Within DFT (PBEsol), a neutral N interstitial in Ag (Fm-3m) (27-atom cell, from the pure elements) (remark: doubtful) is found to have a formation energy E_f of 3.20 eV.
rhombohedral AlYO3 (R-3c) was studied in DFT (PBE), where its calculated smallest valence-to-conduction band gap at the same k-point equals 5.094 eV.
Sc2Ta2AlGa3Si4 (C2) was studied in DFT (PBEsol), where its density of states within about 0.4 eV of the Fermi energy equals 0.645 states/eV per atom.
the (100) monoclinic ordered Si1.5Ge0.5C surface (C2) (15.2 Å film) was studied in DFT (PBE), where its ionization potential (IP) equals 4.71 eV.
A neutral Al-on-Ru antisite (Al_{Ru}) in cubic Al2CoRu (Fm-3m) (32-atom cell, from the pure elements) was studied in PET-OMat-S (machine-learned potential), where its formation energy E_f equals 1.05 eV.
orthorhombic Mo3TiS4Se4 (Pmm2) was studied in r2SCAN meta-GGA, where its density of states within about 0.4 eV of the Fermi energy equals 0.289 states/eV per atom.
Within DFT (PBEsol), nichromite (Cr2NiO4) is found to have a density of states within about 0.4 eV of the Fermi energy of 0.510 states/eV per atom, a spin polarisation of the electronic states near the Fermi level of 97.03 % and a highest spin magnetic moment among all atomic sites of 2.635 μ_B. Measurements on Cr2NiO4 (Fddd) find an ordered moment of 1.83 μB (for Ni, 2 K, neutron powder diffraction).
Within AM05, monoclinic ordered In0.5Ga0.5AlO3 (Cm) (remark: doubtful: the cell and its end members may not have kept one structure) is found to have an energy relative to the composition-weighted average of GaAlO3 and InAlO3 in their C2/m forms of 47.30 meV per atom.
The (100) surface of LiGaS2 (Pmn21) (13.3 Å film) was studied in DFT-LDA, where its conduction band minimum below the vacuum level equals 3.91 eV.
The (010) surface of SiO2 (Pna21) (10.6 Å film) was studied in HSE06@PBE, where its calculated energy gap equals 5.67 eV. As measured, bulk SiO2 (hexagonal, P3121) has a band gap of 8.9 eV (direct).
the (100) tetragonal ZrBaO3 surface (I4/mcm) (6.0 Å film) was studied in PBE0@PBE, where its calculated energy gap equals 5.56 eV. In experiments on bulk ZrBaO3 (cubic perovskite, Pm-3m), the band gap is 5.3 eV.
A sheet of I-WCu2S4 (2 layers) was studied in r2SCAN+rVV10, where its calculated energy gap equals 1.73 eV. Measurements on bulk WCu2S4 (I-42m) find a band gap of 2.1 eV (powder, diffuse reflectance).
Within PET-OMat-S (machine-learned potential), trigonal Al2Ru6Nb3Ti (P-3m1) is found to have a Voigt–Reuss–Hill shear modulus of 101.6 GPa, a VRH Young's modulus of 263.6 GPa, an elastic constant C11 of 351.5 GPa, an elastic constant C12 of 148.0 GPa, an elastic constant C13 of 150.4 GPa and an elastic constant C33 of 348.9 GPa.
Bi substituting for Mo (site 1 of 2) in MoN (P63/mmc) (1 in 16) was studied in r2SCAN+SOC, where its density of states within about 0.4 eV of the Fermi energy equals 0.385 states/eV per atom.
Within DFT (PBE), cubic Cu4ScY3 (Im-3m) is found to have a density of states within about 0.4 eV of the Fermi energy of 0.771 states/eV per atom.
Within DFT (PBEsol), monoclinic ordered Ge0.5Si0.5O2 (P21) is found to have a shortest nearest-neighbor distance of 1.620 Å.
A neutral Pt vacancy (V_{Pt}) in antifluorite PtK2Cl6 (36-atom cell) was studied in DFT (PBEsol), where its net magnetic moment of the simulation cell (spin only) equals 3.997 μ_B and its highest spin magnetic moment among all atomic sites equals 0.420 μ_B.
the (001) monoclinic W5Nb2 surface (C2/m) (10.5 Å film) was studied in DFT (PBEsol), where its mean distance to the closest neighbouring atom equals 2.654 Å, its film thickness (nucleus to nucleus) equals 9.261 Å and its shortest nearest-neighbor distance equals 2.527 Å.
Within DFT (PBEsol), the (001) orthorhombic Sn2ZnO5 surface (Cmcm) (5.1 Å film) is found to have an ionization potential (IP) of 6.06 eV.
cubic ordered HgTe0.25Se0.75 (P-43m) was studied in HSE06 hybrid DFT (remark: doubtful: it includes the strain energy of another functional's geometry), where its energy relative to the composition-weighted average of HgTe and HgSe in their F-43m forms equals 7.961 meV per atom.
Within WC, 3R-TaS2 (R3m) (remark: doubtful: it includes the strain energy of another functional's geometry) is found to have a ΔEf of -1.18 eV/atom. When TaS2 (phase not stated) is measured, the formation enthalpy is -84.6 kcal/mol (298 K).
Within rev-vdW-DF2, a neutral Zr vacancy (V_{Zr}) in tetragonal Zr2HfN3 (I4/mmm) (30-atom cell, from the pure elements) (remark: doubtful: it includes the strain energy of another functional's geometry) is found to have a formation energy E_f of 2.59 eV.
Within DFT (PBEsol), CrMnAs2 (Pmc21) is found to have a net magnetization of 0.75 μ_B/atom.
Within r2SCANh, neutral Ar at an interstitial site (Ar_{i}) in beta-BiKS2 (28-atom cell) is found to have a calculated max. energy gap near EF of 2.403 eV and a calculated occupied-unoccupied gap of 2.403 eV. In the lab, undoped BiKS2 (R-3m) shows a band gap of 1.55 eV (powder, diffuse reflectance).